At the r2SCAN+rVV10 level, Rb3Mo2Br9 (R3m) shows a volume of 32 Å³/atom. As measured, Rb3Mo2Br9 (P63/mmc) has a volume of 31.38 Å³/atom (diffraction).
At the r2SCAN+rVV10 level, Na3CuF4 (R3m) shows a volume of 12 Å³/atom.
According to r²SCAN, VMn2Ru4Sn (P4/mmm) has a volume of 14 Å³/atom.
At the r²SCAN level, RaSrHf2O6 (P4/mmm) shows a volume of 14 Å³/atom.